AuCu3-type YIn3 [Pm-3m]
functional: PET-OMat-S (machine-learned potential)
bulk modulus: 50 GPa

Mn-Ga compound MnGa₄ [Im-3m], +1.2% (001) biaxial strain
functional: PBEsol
crystallographic density Dx: 6.433 g cm⁻³
average nearest-neighbour interatomic distance: 2.410 Å
distance from manganese to the closest atom in its first coordination shell: 2.410 Å
first-shell Mn bond distance (max.): 2.410 Å
lattice strain Δd/d0 of the (001) planes: -0.772 %

SnO₂ (tin dioxide) [P3₁21]
functional: PBE
cell length a: 5.480 Å
c: 6.383 Å
crystallographic density Dx: 4.523 g cm⁻³
average nearest-neighbour interatomic distance: 1.968 Å
distance from oxygen to the closest atom in its first coordination shell: 1.968 Å
first-shell O bond distance (max.): 1.976 Å
measured: SnO2 (tetragonal, P42/mnm): density = 6.85 g/cm³ (298 K)

maricite-type sodium manganese phosphate, -1% (100) biaxial strain
functional: r2SCAN+rVV10
remark: not the ground state
magnetic moment per atom: 0.71 Bohr magnetons per atom

HfS₂ (hafnium disulfide), freestanding sheet
functional: PBEsol
VBM depth below vacuum: 6.40 eV

hafnium zirconium niobium nitride HfZrNb₂N₄ [Pmm2]
functional: PET-MAD-S 1.6 (machine-learned potential)
minimum optical phonon frequency ω_min at the Γ point (imaginary modes negative): 151.2 cm^-1

TiTaGeSi₃ [C2]
functional: PBEsol
V/N: 14.4 Å³ per atom

delafossite CuInO2 [R-3m]
functional: HSE06
calculated minimum direct band gap: 2.634 eV

PbMgS2 [P3m1]
functional: PET-OMat-S (machine-learned potential)
ΔHf: -0.85 eV atom⁻¹

TaNb₃C₂N₂ [Cm]
functional: PET-OMat-S (machine-learned potential)
bulk modulus: 233 GPa

lithium manganese vanadium oxide Li₂MnV₃O₈ [R3m], -1.5% [0001] uniaxial strain
functional: PET-OMat-S (machine-learned potential)
V/N: 10.7 Å³ per atom

SnSi₅C₆ [Cm], -2.4% (001) biaxial strain
functional: GFN1-xTB (tight binding)
electron band mass: 0.65 m0

sodium lithium scandium chloride Na₂LiScCl₆ [Fm-3m]
functional: r2SCAN
cell length a: 9.878 Å
crystallographic density Dx: 2.140 g cm⁻³
average nearest-neighbour interatomic distance: 2.671 Å

pyrite-type palladium diarsenide
functional: PBE
bulk modulus: 110 GPa

cubic tungsten trioxide, -1% (001) biaxial strain
functional: PBE
E_strained − E_unstrained: 6.684 meV atom⁻¹
average in-plane stress (tensile positive): -6.983 GPa

tungsten molybdenum nitride WMoN [R3m], at a pressure of 3 GPa
functional: r2SCAN
V/N: 12.0 Å³ per atom

hafnium zirconium tin oxide Hf₂ZrSnO₈ [R3m]
functional: PBE
ΔHf: -2.86 eV atom⁻¹

Au-Ag-Sn compound Au₃Ag₂Sn [C2/m], -1% (001) biaxial strain
functional: PBE
density of electronic states g(E) within roughly 0.2 eV on either side of the Fermi level: 0.226 states/eV per atom

CaCr3V4O12 [P-1]
functional: PBE+U
V/N: 10.6 Å³ per atom

hafnium tungsten oxide HfWO₅ [Pm], +1% (001) biaxial strain
functional: PBE
V/N: 14.2 Å³ per atom

Zr-Ni compound ZrNi [P4/mmm], at a pressure of 7.5 GPa
functional: PBEsol
V/N: 15.2 Å³ per atom
measured: ZrNi (Cmcm) at ambient pressure: volume = 16.65 Å³/atom (diffraction)

SrNi5 [P6/mmm]
functional: r2SCAN+rVV10
remark: doubtful: it includes the strain energy of another functional's geometry
ΔHf: 0.02 eV atom⁻¹

cadmium tin zinc oxide CdSn₂ZnO₄ [P4mm]
functional: PBE+D3(BJ)
ΔHf: -1.14 eV atom⁻¹

Ga5SbSe4Te5 [Cm]
functional: MACE-MPA-0 (machine-learned potential)
remark: doubtful: it relaxed to a cell whose proportions differ from the given one's by over 8%
bulk modulus: 18 GPa

ordered GaAs₀.₂₅Sb₀.₇₅ [Cm]
functional: LDA
V/N: 26.7 Å³ per atom

magnesium zinc oxide Mg₂ZnO₃ [Pmmm], at a pressure of 4.5 GPa
functional: PBEsol
calculated minimum direct band gap: 2.725 eV

BiSbSeTe₂ [R3m], +1.5% (0001) biaxial strain
functional: GW (G₀W₀@PBEsol)
remark: doubtful: the gap is so narrow that the bands may be crossed or inverted
calculated minimum direct band gap: 0.036 eV

rhombohedral antimony [R-3m], at a pressure of 4.5 GPa
functional: PBEsol
remark: without LO-TO splitting
highest-frequency Γ mode without LO–TO splitting: 113 cm^-1
measured: Sb (R-3m) at ambient pressure: highest zone-centre phonon = 150.8 cm⁻¹ (single crystal, 290 K, femtosecond pump-probe reflectivity)

Ti5Mo2C3N4 [Cm], +1.5% biaxial strain in the (001) plane
functional: PBEsol
cell length a: 13.30 Å
b lattice parameter: 3.048 Å
c: 7.340 Å
crystallographic density Dx: 6.308 g cm⁻³
average nearest-neighbour interatomic distance: 2.101 Å
distance from titanium to the closest atom in its first coordination shell: 2.081 Å

niobium molybdenum nitride Nb₅MoN₆ [P-6m2], -3% (0001) biaxial strain
functional: LDA
cell length a: 2.847 Å
c: 16.70 Å
crystallographic density Dx: 9.134 g cm⁻³
average nearest-neighbour interatomic distance: 2.144 Å
distance from nitrogen to the closest atom in its first coordination shell: 2.118 Å
first-shell N bond distance (max.): 2.177 Å

La-Cr-Bi compound La₃Cr₃Bi₄ [I-4]
functional: PBE
V/N: 28.4 Å³ per atom

MgSiPAs [R3m], +3% (0001) biaxial strain
functional: PBE+D3(BJ)
density of electronic states g(E) within roughly 0.2 eV on either side of the Fermi level: 0.315 states/eV per atom
mean magnitude of the group velocity on the Fermi surface: 2.927 10⁵ m/s
average in-plane stress (tensile positive): 2.423 GPa